DFT (LDA) run on VTe2, 2D sheet finished: largest atomic spin magnetic moment = 0.659 Bohr magnetons
HSE06@PBE run on cubic perovskite YAlO3 in No. 221 finished: calculated VBM–CBM gap = 4.71 eV
DFT-PBEsol run on ZrWTe8 in No. 89, +2.4% isotropic strain within the (001) plane finished: calculated VBM–CBM gap = 0.00 eV
GW (G0W0 from LDA) run on tetragonal PbTiO3 in No. 99, P = 2.5 GPa finished: calculated minimum vertical band gap = 3.397 eV
PET-MAD-S 1.6 (machine-learned potential) run on Cs2SnBrI5 in No. 107, +1.2% isotropic strain within the (001) plane finished: mean atomic volume = 44.1 A^3/atom
SevenNet-0 (machine-learned potential) run on tetragonal WO3 in No. 130 finished: mean atomic volume = 14.4 A^3/atom [measured: volume = 13.74 Å³/atom (diffraction)]
GFN1-xTB (tight binding) run on fluorite-type CoSi2 in No. 225, -2% isotropic strain within the (001) plane finished: strain energy = 5.326 meV/atom, avg. in-plane stress (+ = tension) = -2.907 GPa
HSE06@PBE run on NaCsGeCl6 in No. 216, +1.6% isotropic strain within the (110) plane finished: calculated minimum vertical band gap = 2.786 eV
DFT-PBE run on HfTaTi2O8 in P-4m2 finished: magnetization M = 0.08 μB/atom
DFT-PBEsol run on TiSnS4 in No. 65 (remark: doubtful) finished: mean density of states in a window of roughly ±0.2 eV centred on E_F = 0.140 states/eV per atom
SevenNet-0 (machine-learned potential) run on Ba3SrBi2O9 in No. 164 (remark: without LO-TO splitting) finished: highest optical phonon frequency at Γ = 636 1/cm
PBE+D3(BJ) run on ZrCl4 in P2/c, -2.4% uniaxial strain along [100] finished: cell length a = 6.173 Å, cell length b = 7.474 Å, unit cell dimension c = 6.185 Å, mass per unit volume = 2.830 g/cm3, avg. NN distance r_NN = 2.393 Å, shortest Zr–neighbor distance in the first coordination shell = 2.325 Å [measured: ZrCl4 (P2/c): a = 6.361, b = 7.407, c = 6.256 Å (X-ray diffraction, on the paper's own axes); unstrained ZrCl4 (P2/c): density = 2.8 g/cm³ (298 K)]
PET-MAD-S 1.6 (machine-learned potential) run on BaSrHfTiO6 in F-43m, -2.4% biaxial strain in the (001) plane finished: mean atomic volume = 12.8 A^3/atom
DFT-PBEsol run on WHfSe2Te2 in P-6m2, -2% uniaxial strain along [11-20] finished: mean density of states in a window of roughly ±0.2 eV centred on E_F = 0.345 states/eV per atom
DFT-PBEsol run on GeS, sheet, +1.2% biaxial strain in its plane finished: calculated minimum vertical band gap = 1.466 eV
DFT-r2SCAN run on Cs4CaNi3F12 in No. 166 finished: largest atomic spin magnetic moment = 1.760 Bohr magnetons
GFN1-xTB (tight binding) run on ordered InP0.8As0.2 in No. 82, P = 6 GPa finished: mean atomic volume = 24.9 A^3/atom
PBE0 run on Pt3S2Se4 in No. 12 finished: calculated minimum vertical band gap = 0.622 eV
DFT-PBEsol run on ordered CdS0.75Se0.25 in No. 6 finished: E_form = -0.62 eV atom⁻¹
DFT (LDA) run on HfSiC2 in No. 156 finished: calculated VBM–CBM gap = 0.82 eV
DFT (LDA) run on Cs2GeBrI5 in No. 107 finished: E_form = -1.21 eV atom⁻¹
DFT-PBEsol run on HfGeO4 in No. 166 finished: E_form = -2.29 eV atom⁻¹
DFT-PBEsol run on ScRe6Ge6 in No. 191 finished: mean density of states in a window of roughly ±0.4 eV centred on E_F = 0.789 states/eV per atom
DFT-PBEsol run on HfTiVN3 in I4mm finished: E_form = -1.61 eV atom⁻¹